First-principles data

r2SCAN gives cubic La₃Pb (No. 221) (remark: doubtful) a Fermi velocity averaged over the Fermi surface of 3.210 10⁵ m/s.
PET-MAD-S 1.6+D3(BJ) (machine-learned potential) predicts that HfPtS4 (P2/m) (+1.5% biaxial strain in the (100) plane, other dimensions held) has a strain-induced change in total energy of 4.322 meV atom⁻¹ and a half-trace of the in-plane stress tensor (compression negative) of 2.177 GPa.
PBEsol gives Co4Cu3Al7 (P3m1) an electronic DOS in a window of about ±0.4 eV centered on the Fermi energy of 0.658 states/eV per atom, an electron spin polarization in an energy window around E_F of -30.21 % and a maximum site-projected spin moment of 1.076 Bohr magnetons.
PBE+D3(BJ) gives orthorhombic BeBrCl (No. 55) (-1% [001] uniaxial strain) a lowest q = 0 optical phonon frequency ν_opt (minus sign if imaginary) of 32.73 cm^-1, a mean electronic dielectric constant ε_∞ of 2.863 and an orientationally averaged refractive index in the long-wavelength limit of 1.692.
r2SCAN+D3(BJ) predicts that 2H-TaSe2 (P63/mmc) has a calculated density of 8.418 g/cm3, a mean NN distance of 2.593 Å, a length of lattice vector a of 3.449 Å, a cell length c of 12.97 Å and a closest interatomic contact involving tantalum of 2.593 Å. Experimentally, TaSe2 (P63/mmc) has a density of 8.669 g/cm³ (2H) and a = 3.436 Å (powder XRD).
SevenNet-0 (machine-learned potential) gives MgZnSn2O6 (R3) a C44 of 38.56 GPa, a ν (Hill average) of 0.340, a longitudinal acoustic velocity (polycrystalline average) of 5.961 km/s, an aggregate shear-wave velocity V_S of 2.932 km/s and an elastic Debye temperature θ_D of 430.2 K.
PET-OMat-S (machine-learned potential) gives orthorhombic YHfCo₁₁ (No. 44) an incompressibility of 151 GPa.
LDA (VWN) gives trigonal Ti₂VSnSe₈ (No. 164) a net magnetization of 0.09 Bohr magnetons per atom.